crystal	space group	case	theory	remark	volume [Å³ per atom]	expt.
Rh2NiAgAl12	I4/mmm	at 4 GPa	MACE-MPA-0 (machine-learned potential)	-	14.9	-
SiC	Pnnm	-	SevenNet-l3i5 (machine-learned potential)	-	11.0	SiC (R3m): volume 10.33 Å³/atom (diffraction)
rhombohedral LaBiTi2O6	R32	at 7.5 GPa	GGA-PBEsol	-	11.5	-
cubic YCd3	Fm-3m	-	PET-OMat-S (machine-learned potential)	-	23.3	volume 25.45 Å³/atom (diffraction)
tetragonal CsLiPb2Cl6	P4/mmm	at 3 GPa	SevenNet-0 (machine-learned potential)	-	32.4	-
trigonal In3As2Sb	P3m1	-	PET-OMat-S (machine-learned potential)	-	31.9	-
hexagonal MnCoSn2	P6/mmm	-	MACE-MPA-0 (machine-learned potential)	-	17.9	-
Ga3As2Sb	I-4m2	-	r²SCAN	-	24.7	-
monoclinic Sn6P3I2Cl	C2/m	at 0.5 GPa	GGA-PBE	-	28.6	-
rutile GeO2	-	at 16 GPa	GGA-PBE	-	9.1	GeO2 (P42/mnm) at ambient pressure: volume 9.22 Å³/atom (diffraction)
monoclinic CuZr2	C2/m	-	GGA-PBEsol	-	18.8	CuZr2 (I4/mmm): volume 19.33 Å³/atom (diffraction)
D03 Fe3Si	-	-	r²SCAN	doubtful	11.3	volume 11.24 Å³/atom (diffraction)